Simulation summary

Task: estimate the DFT (r2SCAN) result for Si in C2/m (+4.5% biaxial strain in the (001) plane).
Answer: largest Si–ligand distance in the first coordination shell 2.470 angstrom and out-of-plane strain normal to (001) -2.558 %

Task: estimate the hybrid DFT (HSE06) result for RhCoTa in C2/m.
Answer: elastic Debye temperature θD 389.8 K

Task: estimate the HISS result for NiB in Pnma.
Answer: density of states within about 0.2 eV of the Fermi energy 0.234 states/eV per atom

Task: estimate the rVV10 result for W₄Se₃STe₄ in Cm.
Answer: hole effective mass (harmonic mean over directions) 1.243 m_0, VRH shear modulus G 25.54 GPa, modulus of elasticity (Hill average) 63.89 GPa, max. Γ phonon freq. (computed cell) 341.9 cm-1, ΔE_mix vs. Pm WSeTe and Pm WSTe 2.345 meV per atom and Poisson's ratio (Hill) 0.251

Task: estimate the DFT (PBEsol) result for In₂Ba₃O₆ in I4/mmm (+1% biaxial strain in the (110) plane).
Answer: static dielectric constant ε0 31.0

Q: What does r2SCAN+D4 give for Mg4SSe2Te in P-4m2?
A: The mean atomic volume is 26.7 Å3/atom.

Task: estimate the MACE-MPA-0 (machine-learned potential) result for InSc₂CdN in P4/mmm.
Answer: heat of formation -0.71 eV atom⁻¹

Task: estimate the hybrid DFT (HSE06) result for InAl₂As₂Bi in Pm (on the lattice of InAl2As2Sb).
Answer: calculated band gap Eg 0.25 eV

Task: estimate the DFT (r2SCAN) result for Ni₂CoIrSi₂ in P4mm (remark: without LO-TO splitting).
Answer: highest-frequency Γ mode without LO–TO splitting 480 cm-1

Q: What does DFT (r2SCAN) give for In₂Al₂N₂PAs in Cm?
A: The density of states within about 0.4 eV of the Fermi energy is 0.103 states/eV per atom, the max. Γ phonon freq. (computed cell) is 673.2 cm-1 and the ΔE_mix vs. Cm In₄N₂PAs and Cm Al₄N₂PAs is 7.221 meV per atom.

Task: estimate the SevenNet-l3i5 (machine-learned potential) result for Ti2RhPtGa2 in P-6m2.
Answer: mean atomic volume 15.4 Å3/atom

Q: What does DFT (r2SCAN) give for InBiBa₂S₅ in Cmc2₁?
A: The mean atomic volume is 27.8 Å3/atom.
In the lab, it shows a volume of 27.36 Å³/atom (293 K, diffraction).

Q: What does rVV10 give for 4Hb-TaS2 in P63/mmc (-1.5% biaxial strain in the (11-20) plane)?
A: The density of states within about 0.4 eV of the Fermi energy is 0.538 states/eV per atom, the energy difference ΔE with respect to the unstrained lattice is 3.424 meV per atom and the average in-plane normal stress (+ tensile, − compressive) is -1.906 GPa.

Q: What does DFT (r2SCAN) give for AuK₄RbSb₂ in R3̄m?
A: The electron band mass is 0.23 m_0.

Q: What does hybrid DFT (HSE06) give for Cu₃IrMg₂ in R3̄m?
A: The mean atomic volume is 14.8 Å3/atom.

Task: estimate the DFT (PBEsol) result for Pb4Se2STe in Cmmm.
Answer: VRH shear modulus G 29.28 GPa, modulus of elasticity (Hill average) 74.03 GPa, max. Γ phonon freq. (computed cell) 167.6 cm-1, Poisson's ratio (Hill) 0.264, vL (polycrystal) 3.330 km s⁻¹ and polycrystalline shear wave velocity 1.885 km s⁻¹

Task: estimate the DFT (r2SCAN) result for PbSnZn₂Sb₄ in I4̄ (at 6 GPa).
Answer: (V − V0)/V0 -9.919 %

Q: What does DFT (PBEsol) give for Zn₂Cd₂Mg₂Te₅S in C2?
A: The hole effective mass (harmonic mean over directions) is 0.264 m_0, the VRH shear modulus G is 15.98 GPa, the modulus of elasticity (Hill average) is 42.85 GPa, the Poisson's ratio (Hill) is 0.341 and the vL (polycrystal) is 3.642 km s⁻¹.

Task: estimate the DFT (r2SCAN) result for Ag2In in Cmcm.
Answer: calculated band gap Eg 0.00 eV

Q: What does HSE03 give for Ti2CuAg3 in P-6m2?
A: The calculated band gap Eg is 0.00 eV.

Task: estimate the PET-OMAD-S (machine-learned potential) result for SnSr₂S₃ in C2/c.
Answer: mean atomic volume 26.0 Å3/atom

Q: What does DFT (r2SCAN) give for SnPb₄S₃Se₂ in Imm2?
A: The lowest q = 0 optical phonon frequency ν_opt (minus sign if imaginary) is -119.8 cm-1.

Q: What does DFT (PBEsol) give for ZnPb3S3Se in R3m (remark: without LO-TO splitting)?
A: The highest-frequency Γ mode without LO–TO splitting is 243 cm-1.

Q: What does hybrid DFT (HSE06) give for In3GaP3As in Amm2 (+1% biaxial strain in the (001) plane)?
A: The lowest q = 0 optical phonon frequency ν_opt (minus sign if imaginary) is 56.25 cm-1.